First-principles data

Q: What does GGA-PBEsol give for La$_2$YIn$_3$Se$_6$ (lanthanum yttrium indium selenide) in No. 12?
A: The v$_t$ (polycrystal) is 1.940 km/s and the Debye temperature Θ$_D$ from the average sound velocity is 208.8 K.

Q: What does r2SCAN meta-GGA give for C1 Ge7 in No. 25 (biaxially strained by +2% in the (010) plane)?
A: The maximum first-shell Ge–neighbour separation r$_{max}$ is 2.523 angstrom and the lattice strain perpendicular to the (010) planes is -0.729 %.

Q: What does GGA-PBEsol give for 8H-ZnS in P63mc?
A: The electron band mass is 0.17 m₀.
In experiments on ZnS (F-43m), the electron mass is 0.2 m_e (infrared cyclotron resonance in pulsed fields).

Task: estimate the GGA-PBEsol result for the Ta-V-Ni-Hg compound TaV$_2$Ni$_6$Hg$_3$ in No. 65 (keeping the TaV$_2$Ni$_6$Zn$_3$ lattice).
Answer: B$_0$ 342 GPa

Task: estimate the SevenNet-0 (machine-learned potential) result for Ba1 Ni1 O8 S2 in No. 148.
Answer: lowest zone-center optical phonon frequency (negative if imaginary) 75.64 cm-1

Task: estimate the PET-OMat-S (machine-learned potential) result for Ni2CuSb in P4/mmm.
Answer: B$_0$ 146 GPa

Task: estimate the rVV10 result for Nb1 S3 Se1 Sn2 Te2 in No. 8.
Answer: DOS near E$_F$ (about ±0.2 eV) 0.319 states/eV per atom

Task: estimate the r2SCAN meta-GGA result for TiZnAl in P63/mmc.
Answer: enthalpy of formation -0.36 eV atom⁻¹

Task: estimate the GGA-PBEsol result for the Mn-Pt compound MnPt$_3$ in No. 194 (keeping the MnFe$_3$ lattice).
Answer: B$_0$ 1202 GPa

Q: What does r2SCAN meta-GGA give for AgNi$_2$VS$_4$ (silver nickel vanadium sulfide) in No. 111?
A: The average volume per atom is 20.6 A^3/atom.

Q: What does HSE06 hybrid DFT give for the Sr-Pt-Au-In compound Sr$_2$PtAuIn$_{12}$ in No. 139 (remark: without LO-TO splitting)?
A: The maximum zone-center phonon frequency (no LO-TO splitting) is 190 cm-1.

Task: estimate the TASK result for AgHg2InS4 in Cm.
Answer: strong-absorption onset (α = 10 μm⁻¹) 2.654 eV, power reflection coefficient at 589 nm 20.17 %, refractive index at a wavelength of 589 nm 2.585, extinction coefficient k at 589 nm 0.315, refractive index at a wavelength of 193 nm 2.191 and extinction coefficient k at 193 nm 0.968

Q: What does HSE06 hybrid DFT give for K$_6$Na$_6$BiP$_3$ (potassium sodium bismuth phosphide) in No. 8?
A: The calculated E$_{gap}$ is 0.61 eV.

Task: estimate the MACE-MPA-0 (machine-learned potential) result for Al4 As1 Ga2 Sb5 in No. 25.
Answer: Hill-averaged shear modulus G$_H$ 26.17 GPa, Hill-averaged Young's modulus 67.44 GPa, isotropic Poisson ratio (VRH) 0.289, empirical Vickers hardness estimate 3.951 GPa, polycrystalline longitudinal elastic wave velocity v$_l$ 4.433 km/s and v$_t$ (polycrystal) 2.416 km/s

Q: What does GGA-PBEsol give for Ge2 S1 Te1 in No. 160 (under biaxial strain of +1.5% in the (0001) plane, other dimensions fixed)?
A: The mean NN distance is 2.723 angstrom, the min. Te–1NN distance is 2.825 angstrom and the maximum first-shell Te–neighbour separation r$_{max}$ is 3.087 angstrom.

Task: estimate the GGA-PBEsol result for La1 O2 Sc1 Se1 in No. 63.
Answer: hole effective mass (harmonic mean over directions) 0.517 m₀